Computed values

InSnSb in P63mc, #186 by DFT-PBEsol -> volume 29 Å³/atom
BaCaPt in P4/nmm by PET-OMat-S (machine-learned potential) -> volume 32 Å³/atom
Hg3STe2 in Imm2, #44 by PET-OMat-S (machine-learned potential) -> volume 33 Å³/atom
Li2CaAg2P2 in R-3m, #166 by DFT-PBEsol -> volume 17 Å³/atom
Sc5S2 in C2/c, #15 by DFT-PBEsol -> volume 19 Å³/atom
BaPt2As in Fddd, #70 by OFR2 -> volume 27 Å³/atom
Ta3CuAu2Zn6 in Cmmm, #65 by SevenNet-0 (machine-learned potential) -> volume 16 Å³/atom
MgZn2WN4 in I-42m, #121 by PET-OMat-S (machine-learned potential) -> volume 13 Å³/atom
Au2AgAl in P4/mmm, #123 by DFT-PBEsol -> volume 16 Å³/atom
Ga2Al2B2As5P in C2, #5 by DFT-PBEsol (remark: doubtful: it relaxed to a cell whose proportions differ from the given one's by over 8%) -> volume 19 Å³/atom
Sr3AuIn3Ge2 in P-62m by PET-OMAD-S (machine-learned potential) -> volume 25 Å³/atom
ferroelectric LiNbO3 in R3c by hybrid DFT (HSE06) -> volume 11 Å³/atom; vs measured: volume = 10.61 Å³/atom (293 K, diffraction)
Co3GaAl2Zn in C2/m by PET-OMat-S (machine-learned potential) -> volume 13 Å³/atom
YScAgZn in F-43m, #216 by DFT (r2SCAN) -> volume 21 Å³/atom
ZrNiPt7 in Fmm2, #42 by DFT-PBEsol -> volume 15 Å³/atom
Fe2PdB2 in P4/mbm, #127 by rMS-RPBEl -> volume 10 Å³/atom
Sn5CdTe6 in C2/m, #12 by DFT-PBEsol -> volume 30 Å³/atom
PdAu2Al6 in Immm, #71 by DFT (r2SCAN) -> volume 18 Å³/atom
Sr2PtIn6 in P-3m1, #164 by DFT-PBEsol -> volume 25 Å³/atom
SrTl2AsP in P1 by DFT-PBEsol -> volume 28 Å³/atom
FeCoNi8 in P4/m, #83 by DFT (r2SCAN) -> volume 11 Å³/atom
Zn3CuSn3SiP8 in C2, #5 by PET-MAD-S 1.6 (machine-learned potential) -> volume 21 Å³/atom
Ta2Ir5RuSi4 in I4/mmm by rev-vdW-DF2 -> volume 14 Å³/atom
MnRe5Cd2Ge4 in Cmmm, #65 by HISS (remark: not the ground state) -> volume 18 Å³/atom